Calculated properties

When Cu2InGaO5 [P63/mmc, #194] is calculated with SevenNet-l3i5 (machine-learned potential), the Hill shear modulus is 29.22 GPa, the Young's modulus (Voigt–Reuss–Hill average) is 82.01 GPa, the elastic stiffness c11 is 176.4 GPa, the elastic stiffness c12 is 130.9 GPa, the elastic stiffness c13 is 121.8 GPa and the elastic stiffness c33 is 171.5 GPa.
We ran DFT (r2SCAN) on a freestanding sheet of CuTe (copper monotelluride) (+1% in-plane biaxial strain) and found that its N(E) within ~0.2 eV of EF is 0.318 states/eV per atom.
We ran hybrid DFT (HSE06) on a freestanding sheet of Al2TeSe and found that its calculated band gap is 2.6 eV.
When WSSe [P-3m1, #164] (+2% axial strain in the [11-20] direction) is calculated with GFN1-xTB (tight binding), the reciprocal of the direction-averaged inverse hole effective mass is 0.692 m0, the E(ε) − E(0) is 3.920 meV per atom and the σ (uniaxial, tension positive) is 3.415 GPa.
We ran DFT (r2SCAN) on ThGeO4 [I41/amd] (-2% uniaxial strain along [100]) and found that its mean atomic volume is 14 Å3/atom. As measured, unstrained ThGeO4 (I41/amd) has a volume of 14.24 Å³/atom (diffraction).
When Lu8CoGa3 [P63mc] is calculated with DFT (PBE), the maximum spin magnetic moment on a single atom is 0.000 μ_B.
We ran DFT (r2SCAN) on SnSi3 [P-4m2] (remark: without LO-TO splitting) and found that its top zone-centre optical mode is 458 cm^-1.
We ran DFT (PBEsol) on Ag2SeS [R-3m, #166] and found that its calculated band gap is 0.0 eV.
We ran DFT (r2SCAN) on β-Ge3N4 [P63/m] and found that its calculated band gap is 2.7 eV.
We ran DFT (PBEsol) on Al2AsSb [P3m1, #156] and found that its calculated band gap is 0.2 eV.
We ran DFT (PBEsol) on TaMoCN [P3m1, #156] and found that its mean atomic volume is 10 Å3/atom.
When Cd4SSeTe2 [P3m1, #156] (-1.5% isotropic strain within the (0001) plane) is calculated with DFT (PBE), the E(ε) − E(0) is 3.460 meV per atom and the mean in-plane stress σ∥ (positive = tensile) is -1.105 GPa.
When TaNb2N3 [Cm, #8] (-0.75% axial strain in the [010] direction) is calculated with DFT (PBEsol), the N(E) within ~0.2 eV of EF is 0.085 states/eV per atom, the E(ε) − E(0) is 1.051 meV per atom and the σ (uniaxial, tension positive) is -4.135 GPa.
When CdZnS2 [P3m1, #156] (-1% isotropic strain within the (0001) plane) is calculated with DFT (PBEsol), the strain along the (0001) plane normal is 0.735 %.
We ran DFT (PBE) on ZrHf3O8 [Cm, #8] and found that its mean atomic volume is 15 Å3/atom.
When B20 manganese monogermanide (-0.75% isotropic strain within the (001) plane) is calculated with MACE-MPA-0 (machine-learned potential), the E(ε) − E(0) is 1.226 meV per atom and the mean in-plane stress σ∥ (positive = tensile) is -1.971 GPa.
When Pb2ZrTaO6 [P4/mmm, #123] is calculated with MACE-MPA-0 (machine-learned potential), the bulk modulus K is 153 GPa.
When Cs2LiAsI6 [P4/mmm, #123] (+1% isotropic strain within the (001) plane) is calculated with DFT (PBEsol), the strain along the (001) plane normal is -0.771 %.
When NiBN2 [P-6m2, #187] is calculated with DFT (PBE) (remark: doubtful: it includes the strain energy of another functional's geometry), the formation enthalpy is 0.4 eV/atom.
When cubic magnesium germanide (using the Mg2Si cell parameters) is calculated with DFT (PBEsol), the Hill shear modulus is 44.78 GPa, the Young's modulus (Voigt–Reuss–Hill average) is 106.2 GPa, the elastic stiffness c11 is 117.5 GPa, the elastic stiffness c12 is 25.80 GPa, the elastic stiffness c44 is 44.08 GPa and the polycrystalline Poisson's ratio ν (Hill average) is 0.186. Experimentally, unstrained Mg2Ge (Fm-3m) has a shear modulus of 46.8 GPa (Voigt average from measured stiffnesses), a C11 of 117.9 GPa, a C12 of 23 GPa (sound velocities) and a C44 of 47 GPa (single crystal, 298 K, adiabatic).
We ran PET-OMAD-S (machine-learned potential) on Ag2Se [Fm-3m] (+1.2% biaxial strain in the (001) plane) and found that its E(ε) − E(0) is -0.319 meV per atom and its mean in-plane stress σ∥ (positive = tensile) is -0.130 GPa.
When BiPd [Cmc21, #36] (+1% isotropic strain within the (001) plane) is calculated with DFT (PBE), the mean atomic volume is 22 Å3/atom. When unstrained BiPd (Cmc21) is measured, the volume is 20.90 Å³/atom (diffraction).
When LaSb2 [Cmcm] (+1% biaxial strain in the (001) plane, other dimensions held) is calculated with DFT (PBEsol), the N(E) within ~0.2 eV of EF is 0.519 states/eV per atom, the E(ε) − E(0) is 1.877 meV per atom and the mean in-plane stress σ∥ (positive = tensile) is 1.276 GPa.
When chalcopyrite zinc silicon arsenide (-3% isotropic strain within the (001) plane) is calculated with DFT (PBEsol) (remark: doubtful), the low-frequency dielectric constant is 14.